As4Au7Rb2 (C2) | r2SCAN | average volume per atom: 27.6 Å³/atom
B1 FNa | r2SCAN | density: 2.88 g cm⁻³ | energy relative to competing phases: -639 meV per atom | E_coh per atom: 3.93 eV/atom; vs expt.: density = 2.8021 g/cm³ (villiaumite, X-ray), cohesive energy = 3.92 eV per atom (NaCl structure)
KIr2SbAs (P4/nmm) | r2SCAN | shear modulus μ: 30 GPa | elastic modulus: 76 GPa
Te (Pm-3m) | PBE | E_form: 0.04 eV/atom; vs expt.: Te (amorphous): formation enthalpy = 2.7 kcal/mol (298 K, amorphous precipitate)
Ag2BaS4Zr (I222) | HSE06 | net spin moment: 0.00 μB/atom
B6LaMn2 (Immm) | r2SCAN | E_form: -0.52 eV/atom
LiO3Sb (R-3) | PBE | E_form: -1.63 eV/atom
Eu2H2N2Ru (I4/mmm) | r2SCAN | E_form: -0.77 eV/atom
CaF6Th (Fm-3m) | HSE06 | E_form: -4.19 eV/atom
B2ReW3 (Fmm2), without spin polarization | r2SCAN | bulk elastic modulus: 361 GPa
BaO12Rb4U3 (Fmm2), without spin polarization | r2SCAN+rVV10 | density: 6.01 g cm⁻³ | E_coh per atom: 5.89 eV/atom
Au8Sn3Sr3 (Immm) | r2SCAN | average volume per atom: 23.7 Å³/atom; vs expt.: Au8Sn3Sr3 (Pnnm): volume = 22.72 Å³/atom (273 K, diffraction)